Computed values

ZrSnS2Se2 (space group P2/m), sheet, 3 layers by DFT-LDA → vacuum work function 6.3 eV
ordered BeTe0.25Se0.75 (space group P-43m, no. 215) by DFT (PBEsol) → electron band mass 0.31 m_0
InBP2 (space group R3m, no. 160) by PBE+D3(BJ) (remark: doubtful: it includes the strain energy of another functional's geometry) → enthalpy of formation 0.1 eV atom⁻¹
α-cadmium sulfate, (100)-oriented surface, 13.0 Å thick by DFT (PBE) (remark: doubtful: it includes the strain energy of another functional's geometry) → surface energy γ 0.3 J m⁻²
Al4Ni3Pt (space group P4/mmm, no. 123), neutral antisite Al on the Pt sublattice (Al_{Pt}), 32-atom supercell by r2SCAN meta-GGA → density of states within about 0.4 eV of the Fermi energy 0.365 states/eV per atom
ordered ZnSe0.5Te0.5 (space group P3m1, no. 156) by HSE06@PBE → calculated band gap Eg 1.4 eV; vs experiment: ZnSe0.5Te0.5 (alloy, F-43m): band gap = 2.3 eV
MnVBe (space group Ama2, no. 40), (010)-oriented surface, 7.7 Å thick by MACE-MPA-0 (machine-learned potential) → surface energy γ 2.6 J m⁻²
Al3AsSb2 (space group Imm2, no. 44), (010)-oriented surface, 12.7 Å thick by DFT (PBEsol) → valence band maximum below the vacuum level 4.9 eV
CsAgCl2 (space group Cmcm), (001) surface, 8.7 Å film by RPBE+D3(BJ) (remark: doubtful: it includes the strain energy of another functional's geometry) → surface energy γ 0.5 J m⁻²
ThCr2Si2-type Pd2BaAs2, (100)-oriented surface, 9.0 Å thick by r2SCAN meta-GGA → calculated band gap Eg 0.0 eV; vs experiment: bulk Pd2BaAs2 (I4/mmm): band gap = 0 eV (a metal, no gap)
GaAlIn2As3Sb (space group Pmm2, no. 25), In-site Sn (Sn_{In}), site fraction 1/8 by BLYP → calculated E_gap (HOMO-LUMO) 0.000 eV
Co2LaGe (space group R-3m, no. 166), (11-20)-oriented surface, 4.0 Å thick by SevenNet-0 (machine-learned potential) → surface energy γ 1.3 J m⁻²
PbNbS2 (space group P63/mmc, no. 194), S-site I (I_{S}), site fraction 1/16 by DFT-LDA → density of states within about 0.4 eV of the Fermi energy 0.267 states/eV per atom
zinc-blende GaP (space group F-43m), (110) surface, 11.7 Å film by r2SCAN meta-GGA → valence band maximum below the vacuum level 5.6 eV; vs experiment: ionisation energy = 5.98 eV (single crystal, (110) face, 1x1 surface)
InGaSeTe (space group C2), (100) surface, 12.7 Å film by DFT-LDA → valence band maximum below the vacuum level 5.2 eV
silicon (space group Ia-3, no. 206), (001)-oriented surface, 10.0 Å thick hydrogen-passivated film by PBE+rVV10L → CBM depth below vacuum 3.9 eV
3R-MoS2 (space group R3m) by GFN1-xTB (tight binding) (remark: doubtful: it relaxed to a cell whose proportions differ from the given one's by over 8%) → calculated band gap Eg 1.0 eV
GaIn2As3 (space group Cm, no. 8), neutral As-site vacancy (V_{As}) (next to 1 Ga and 3 In), 30-atom supercell by r2SCAN meta-GGA → mean outward displacement of first-shell atoms from the defect site -0.232 angstrom, maximum host-atom displacement 0.577 angstrom
InSc2N3 (space group C2/m, no. 12), neutral antisite Sc on the In sublattice (Sc_{In}), 24-atom supercell, referenced to the pure elements by PET-OMat-S (machine-learned potential) → formation energy -4.6 eV
PtTiSi (space group F-43m, no. 216), neutral antisite Ti on the Pt sublattice (Ti_{Pt}), 24-atom supercell, referenced to the pure elements by r2SCAN meta-GGA (remark: doubtful: it includes the strain energy of another functional's geometry) → formation energy 4.8 eV
HfZr3O8 (space group Amm2), Nb substituting for Zr (site 2 of 2), 1 in 6 by DFT (PBE) → calculated largest spacing between adjacent energy levels near the Fermi level 3.301 eV, calculated E_gap (HOMO-LUMO) 0.000 eV
T2-MgAl2C2 (space group P-3m1), (10-11) surface, 5.2 Å film by GLLB-SC → calculated direct band gap 3.031 eV
CdI2-type tin diselenide by r2SCAN+D3(BJ) → enthalpy of formation -0.4 eV atom⁻¹; vs experiment: formation enthalpy = -125 kJ/mol (298 K)
Sc2Ge2Se5 (space group P-3m1), sheet, 1 layer by DFT-LDA (remark: doubtful: it includes the strain energy of another functional's geometry) → enthalpy of formation -1.0 eV atom⁻¹
Sb2SeTe2 (space group R3m, no. 160) by PBE+D4 → enthalpy of formation -0.2 eV atom⁻¹
ordered Sn0.5Ge0.5 (space group R-3m, no. 166), (0001)-oriented surface, 21.2 Å thick hydrogen-passivated film by DFT (PBEsol) → vacuum work function 4.5 eV
InGa3Se2S2 (space group Pm), sheet, 1 layer by PBE+D3(BJ) → enthalpy of formation -0.6 eV atom⁻¹
γ-indium monoselenide (space group R3m, no. 160), free-standing 2D crystal, 3-layer slab by PBE+D3(BJ) → directionally averaged hole effective mass (harmonic mean) 1.491 m_0
Li2TaNbO6 (space group R3), neutral Nb-on-Li antisite (site 1 of 2), 40-atom cell by HSE06@PBE → calculated largest spacing between adjacent energy levels near the Fermi level 3.583 eV, calculated E_gap (HOMO-LUMO) 1.353 eV
VSiC2 (space group P3m1, no. 156) by r2SCAN+SOC (remark: doubtful: the average over energy may be far from the value at the Fermi level itself, and can even change the other way) → density of states within about 0.4 eV of the Fermi energy 0.384 states/eV per atom
Nowotny–Juza lithium zinc phosphide, Li-site Mg (Mg_{Li}), site fraction 1/16 by DFT-LDA → substitutional energy 1.9 eV
Sb2SSeTe (space group R3m, no. 160) by PBE+D3(BJ) → bulk elastic modulus 39 GPa